First-principles data

Calculations on C1 Si4 Sn3 (#6) (+3% uniaxial deformation along [010]) with PBEsol yield a mean atomic volume of 22 Å^3/atom.

Calculations on intermetallic Nb3Mo (#225) with PBE yield a mean atomic volume of 17 Å^3/atom.

With PET-OMat-S (machine-learned potential), we obtain for ordered Mg0.5Zn0.5O (#166) (+0.75% biaxial strain parallel to (0001)) a mean atomic volume of 10 Å^3/atom.

Calculations on BAlN2 (P-6m2) with r2SCAN yield a mean atomic volume of 10 Å^3/atom.

With rigid-ion Morse (force field), we obtain for Co2SiO4 (cobalt(II) orthosilicate) (#227) (-3% biaxial strain parallel to (001)) a mean atomic volume of 9 Å^3/atom. Experimentally, unstrained Co2SiO4 (Pnma) has a volume of 10.56 Å³/atom (diffraction).

Calculations on TiWO5 (Pmn21) (+2.4% biaxial strain in the (001) plane) with PET-OMAD-S (machine-learned potential) yield a mean atomic volume of 13 Å^3/atom.

Calculations on BaSnHf2O6 (P4/mmm) with SevenNet-0 (machine-learned potential) yield a mean atomic volume of 15 Å^3/atom.

Calculations on thallium gallium antimonide (TlGaSb2) (#123) with PBEsol yield a mean atomic volume of 26 Å^3/atom.

Calculations on Al1 In3 N2 P2 (#38) with PBE yield a mean atomic volume of 19 Å^3/atom.

Calculations on Ta6GeSi (Pm-3) (-0.5% biaxial strain in the (110) plane) with PBEsol yield a mean atomic volume of 16 Å^3/atom.

With PBEsol, we obtain for B1 N1 S2 Zr4 (#164) a mean atomic volume of 15 Å^3/atom.

Calculations on Br2 Si1 Te1 (#12) with rVV10 yield a mean atomic volume of 29 Å^3/atom.

Calculations on Mg2Cu3O5 (R3m) with SevenNet-0 (machine-learned potential) yield a mean atomic volume of 12 Å^3/atom.

With PBE, we obtain for hafnium tungsten vanadium oxide (Hf2WVO8) (#12) a mean atomic volume of 12 Å^3/atom.

With PBEsol, we obtain for tungsten molybdenum silicide (W2MoSi6) (#21) (at 4 GPa) a mean atomic volume of 13 Å^3/atom.

Calculations on niobium rhenium boride (NbReB) (#69) (+1.5% uniaxial deformation along [001]) with PBE yield a mean atomic volume of 13 Å^3/atom.

Calculations on S5 Sb1 Ta1 (#63) with SevenNet-l3i5 (machine-learned potential) yield a mean atomic volume of 38 Å^3/atom.

With PBEsol, we obtain for yttrium scandium indium nitride (YSc2InN4) (#123) a mean atomic volume of 12 Å^3/atom.

With PBEsol, we obtain for ordered Si0.25Ge0.75 (#115) (-2% biaxial strain parallel to (001)) a mean atomic volume of 21 Å^3/atom.

With SevenNet-0 (machine-learned potential), we obtain for molybdenum iron boride (MoFeB) (#69) (+3% biaxial strain parallel to (001)) a mean atomic volume of 11 Å^3/atom.

With PET-OMat-S (machine-learned potential), we obtain for GeSi2O6 (C222) (-0.8% uniaxial strain along [001]) a mean atomic volume of 15 Å^3/atom.

Calculations on delta-WN (P-6m2) with PBE yield a mean atomic volume of 10 Å^3/atom. In the lab, it shows a volume of 10.23 Å³/atom (diffraction).

Calculations on mercury beryllium sulfide (HgBe3S4) (#6) (at 4.5 GPa) with PET-MAD-S 1.6 (machine-learned potential) yield a mean atomic volume of 16 Å^3/atom.

With MACE-MPA-0 (machine-learned potential), we obtain for As2 Ga3 Sb1 (#119) a mean atomic volume of 26 Å^3/atom.